post-perovskite CaPtO3; r2SCAN, at 300 K with vibrations; r2SCAN volume at 300 K including vibrational effects: 11.55 Å3/atom; vs experimental value: volume = 11.40 Å³/atom (diffraction)
B19 WIr, wavelength: 1000, thickness: 10; DFT-r2SCAN; yellowness (b*): -4; chroma in the L*a*b* color space: 4; flat-surface solar absorptance: 42 %; visible light transmittance of a film 10 nm thick: 19 %; bandwidth of hyperbolic dispersion: 0.00 eV; polarization-dependent reflectance difference (1000 nm): 6 points
rock-salt ZrN (space group Fm-3m), compare: structure; DFT (LDA); LDA equilibrium volume: 11.58 Å3/atom; E_f (LDA): -2.143 eV per atom; vs experimental value: volume = 11.99 Å³/atom (diffraction), formation enthalpy = -87 kcal/mol, or -1.89 eV/atom (298 K)
hexagonal Ge2Nb2N5 (space group P63/mmc); DFT-r2SCAN; bulk modulus K: 109 GPa
cubic Au4Be3 (space group I-43d); DFT-r2SCAN; V/N: 14.1 Å3/atom
rhombohedral ScRh(BO3)2 (space group R-3); DFT-HSE06; calculated band gap: 3.66 eV
defect chalcopyrite MnGa2S4; DFT-r2SCAN; calculated band gap: 2.53 eV; vs experimental value: band gap = 3.75 eV (single crystal, along c, spectroscopic ellipsometry)
MgCuAl4 (space group P4/mmm), no spin; DFT-r2SCAN; V/N: 15.8 Å3/atom
rhombohedral FeSc(BO3)2 (space group R-3); r2SCAN+U; maximum local magnetic moment: 4.09 μ_B; saturation magnetisation μ_0M_s: 0.00 T; E(lowest non-FM order) − E(FM): -3 meV per magnetic atom
RuGa2Al (space group P42/mnm), (110) surface; DFT-r2SCAN (remark: may be polar); surface energy σ: 1.66 J m⁻²
cubic LiPtAl2 (space group Fm-3m); DFT-r2SCAN; ρ(300 K) for 8 nm × 8 nm wire from r2SCAN: 17.5 micro-ohm cm
rhombohedral Y4NiRh2Pd (space group R-3m), spin-orbit: if heavy; phonons alone in r2SCAN, at 300 K; r2SCAN electron-phonon resistivity at 300 K, SOC-corrected where applicable: 8.88 micro-ohm cm; electron MFP at 300 K (r²SCAN, incl. SOC correction if any): 13.2 nm
tetragonal CuAg2Zn3 (space group P4/mmm); DFT-r2SCAN; root mean square Fermi velocity: 13.28 10⁵ m/s
orthorhombic HfZrAl5Si (space group Pmm2), spin-orbit: if heavy; the Boltzmann equation for a metal (r2SCAN, scaled by Ziman's formula, with PBEsol's spin-orbit correction); r2SCAN Ziman electron-phonon resistivity at 77 K, SOC-corrected where applicable: 1.40 micro-ohm cm
YSnGeSi6O (space group R-3m); DFT-r2SCAN; shear modulus of elasticity: 56 GPa; Young's modulus: 140 GPa
rhombohedral Sc4S3Cl2 (space group R-3m); DFT-r2SCAN; shear modulus of elasticity: 17 GPa; Young's modulus: 43 GPa